Simulation summary

According to r2SCAN, Li2AgPb in F-43m has an E_form of -0.30 eV per atom.

According to r2SCAN, β-WB in Cmcm (+0.75% uniaxial strain along [001]) has a D(E) averaged from about 0.2 eV below to about 0.2 eV above E_F of 0.368 states/eV per atom, an average band velocity magnitude at E_F of 7.054 10⁵ m/s, an E_strain of 0.771 meV/atom and a stress along the uniaxial loading direction (positive for tension) of 3.283 GPa.

According to PBE+rVV10L, PdNi3Si4 in #26 has a D(E) averaged from about 0.4 eV below to about 0.4 eV above E_F of 0.290 states/eV per atom.

According to r2SCAN, Ag3Cu3Sn2 in #25 (-0.75% (100) biaxial strain) (remark: doubtful) has an E_strain of 0.611 meV/atom.

At the LDA level, TaPt2Te6 in #12 (at p = 4.5 GPa) shows a D(E) averaged from about 0.2 eV below to about 0.2 eV above E_F of 0.500 states/eV per atom.

According to PBEsol, a 2D slab of ZrPtSe2Te2 (biaxially strained in plane by +1.5%) has an average electron effective mass of 0.46 mₑ.

According to LDA, HfW3C2 in #194 (-2% (0001) biaxial strain) has a D(E) averaged from about 0.4 eV below to about 0.4 eV above E_F of 0.685 states/eV per atom.

At the LAK level, PtOS in #156 (remark: doubtful: it includes the strain energy of another functional's geometry) shows an E_form of -0.53 eV per atom.

At the SevenNet-0 (machine-learned potential) level, Ba2H3NO6 in #189 (+2.4% (0001) biaxial strain) shows an E_strain of 4.702 meV/atom and an average in-plane stress (tensile positive) of 2.169 GPa.

According to PBE, LaBiFe2O6 in #146 ((11-20) biaxial strain, ε_∥ = -4.5%, ε_⊥ = 0) (remark: doubtful) has a direction-averaged hole mass m_h (harmonic mean) of 1.798 mₑ.

At the PBE level, CuAu-ordered Ga2PAs (+0.5% (001) biaxial strain) (remark: doubtful) shows a low-frequency dielectric constant of 15.4.

According to PBE, TaWC2 in #123 has an elastic stiffness c13 of 158.7 GPa, an elastic stiffness c33 of 730.1 GPa and an elastic stiffness c44 of 159.5 GPa.

At the SevenNet-0 (machine-learned potential) level, ZrNbSi4 in #13 shows an E_form of -0.55 eV per atom.

According to r²SCAN+D3(BJ)-ATM, Al2NP in #160 ([1-100] axis strained uniaxially by +0.8%) has a lowest zone-center optical phonon frequency (negative if imaginary) of 162.2 cm-1.

According to SCAN, ScBi2AlO6 in R3 (+1% biaxial strain in the (0001) plane) has an average electron effective mass of 0.55 mₑ.

At the optB88-vdW level, HfCl4 in P2/c (remark: doubtful) shows a direction-averaged hole mass m_h (harmonic mean) of 1.653 mₑ.

At the PET-OMAD-S (machine-learned potential) level, Ga13Ge2 in #166 shows a lowest zone-center optical phonon frequency (negative if imaginary) of 33.56 cm-1.

At the PBE+U level, BaEu2MoO6 in Fm-3m shows an average volume per atom of 17.0 Å^3/atom.

According to r2SCAN, alabandite (manganese sulfide) (remark: not the ground state) has a B_0 of 77 GPa. When it is measured, the bulk modulus is 81 GPa (alabandite, XRD under pressure).

According to LDA, HfZrC2 in #166 (-1% (0001) biaxial strain) has an average volume per atom of 12.1 Å^3/atom.

At the PBEsol level, AlB3N4 in P-43m shows an a-axis length of 3.819 Å, a ρ of 3.441 g/cm³ and an average nearest-neighbour interatomic distance of 1.637 Å.

According to PBE, IrCo2NiSi8 in #160 has a D(E) averaged from about 0.4 eV below to about 0.4 eV above E_F of 0.279 states/eV per atom.

According to PBEsol, SiO2 in P6322 has an average volume per atom of 15.9 Å^3/atom. When SiO2 (P3221) is measured, the volume is 12.57 Å³/atom (diffraction).

At the LDA level, Cs4TlVP4 in #23 shows a ρ of 4.679 g/cm³, an average nearest-neighbour interatomic distance of 2.725 Å, an a-axis length of 6.173 Å, a lattice parameter b of 7.560 Å, a length of lattice vector c of 13.85 Å and a ⟨d⟩ from the Tl site to its 4 NNs of 2.584 Å.